Computed values

Task: estimate the DFT (r2SCAN) result for Rh3Co3Al2 [P-6m2].
Answer: net moment 0.88 μB per atom

Task: estimate the MACE-MPA-0 (machine-learned potential) result for quadruple perovskite Ru₄Cu₃CaO₁₂.
Answer: volume 10.5 Å³ per atom
In the lab, it shows a volume of 10.25 Å³/atom (diffraction).

Task: estimate the PET-OMAD-S (machine-learned potential) result for rhombohedral InCs₃I₃Br₃ [R3m] (at 1 gigapascals).
Answer: volume 43.9 Å³ per atom

Task: estimate the DFT-PBEsol result for Mg4GeSiO8 [P3m1] (+0.75% biaxial strain in the (10-10) plane).
Answer: lattice constant c 4.907 Å, density 3.569 g/cm³, mean distance to the nearest neighbour 1.812 Å, shortest distance from Mg to its first shell of neighbours 2.026 Å, longest distance from Mg to its first shell of neighbours 2.268 Å and strain normal to the (10-10) plane -0.582 %